Computed values

monoclinic GdNbO$_4$ / r2SCAN50 / theoretical widest gap in the density of states around E$_F$ 8.412 eV / theoretical HOMO-LUMO energy gap ΔE$_{HL}$ 8.412 eV / largest atomic spin magnetic moment 6.976 μ_B; vs experimental value: band gap 4.93 eV (monoclinic fergusonite, powder, UV-vis diffuse reflectance)
LiAg2BiCl6 (R3), neutral Li-on-Ag antisite (site 1 of 2), 30-atom cell / HSE06 / theoretical widest gap in the density of states around E$_F$ 4.215 eV / theoretical HOMO-LUMO energy gap ΔE$_{HL}$ 4.215 eV
monoclinic CaGe$_3$S$_4$ (Pm), copper-on-calcium substitution, substituted fraction x = 1/4 / WC / theoretical widest gap in the density of states around E$_F$ 0.446 eV / theoretical HOMO-LUMO energy gap ΔE$_{HL}$ 0.000 eV
Ta2Ru3Si2 (R3m) / TPSS / theoretical widest gap in the density of states around E$_F$ 0.280 eV / theoretical HOMO-LUMO energy gap ΔE$_{HL}$ 0.280 eV
monoclinic FeNa$_2$O$_4$Tl (P2/m), neutral missing oxygen atom (6-fold site), supercell size: 32 atoms / HSE06 / theoretical widest gap in the density of states around E$_F$ 2.475 eV / theoretical HOMO-LUMO energy gap ΔE$_{HL}$ 2.475 eV / net magnetic moment of the simulation cell (spin only) 0.000 μ_B / largest atomic spin magnetic moment 4.132 μ_B
monoclinic Al$_2$S$_3$ (C2/m), neutral aluminum-on-sulfur antisite defect (site 3 of 3), supercell size: 60 atoms / DD-RSH-CAM / theoretical widest gap in the density of states around E$_F$ 1.411 eV / theoretical HOMO-LUMO energy gap ΔE$_{HL}$ 1.411 eV / net magnetic moment of the simulation cell (spin only) 1 μ_B / largest atomic spin magnetic moment 0.168 μ_B; vs experimental value: undoped Al2S3 (P61): band gap 4.1 eV
2H-AgAlO$_2$, sulfur-on-oxygen substitution, substituted fraction x = 1/16 / LDA / theoretical widest gap in the density of states around E$_F$ 1.456 eV / theoretical HOMO-LUMO energy gap ΔE$_{HL}$ 1.456 eV; vs experimental value: undoped AgAlO2 (orthorhombic β, Pna21): band gap 2.95 eV
monoclinic S$_2$Si (P2$_1$/c), germanium-on-silicon substitution, substituted fraction x = 1/12 / HISS / theoretical widest gap in the density of states around E$_F$ 4.501 eV / theoretical HOMO-LUMO energy gap ΔE$_{HL}$ 4.501 eV
Ca2GeS4 (P21) / GW (G0W0 from r2SCAN) / theoretical widest gap in the density of states around E$_F$ 4.191 eV / theoretical HOMO-LUMO energy gap ΔE$_{HL}$ 4.191 eV
rhombohedral CdPb$_3$S$_2$Se$_2$ (R3m), arsenic-on-sulfur substitution (next to 3 Cd and 3 Pb), substituted fraction x = 1/8 / AM05 (remark: doubtful: the moment doesn't fit the electron count, so bands are partly filled on this k-mesh) / theoretical widest gap in the density of states around E$_F$ 0.452 eV / theoretical HOMO-LUMO energy gap ΔE$_{HL}$ 0.000 eV
rhombohedral ClRb (R3m), bromine-on-chlorine substitution (site 2 of 2), substituted fraction x = 1/14 / HSE06 / theoretical widest gap in the density of states around E$_F$ 5.808 eV / theoretical HOMO-LUMO energy gap ΔE$_{HL}$ 5.808 eV; vs experimental value: undoped ClRb (rocksalt, Fm-3m): band gap 8.2 eV (80 K, direct, Γ15(3/2)-Γ1 interband threshold, optical absorption)
monoclinic Al$_3$As$_6$Ga$_5$P$_2$ (Pm) / r²SCAN / theoretical widest gap in the density of states around E$_F$ 1.498 eV / theoretical HOMO-LUMO energy gap ΔE$_{HL}$ 1.498 eV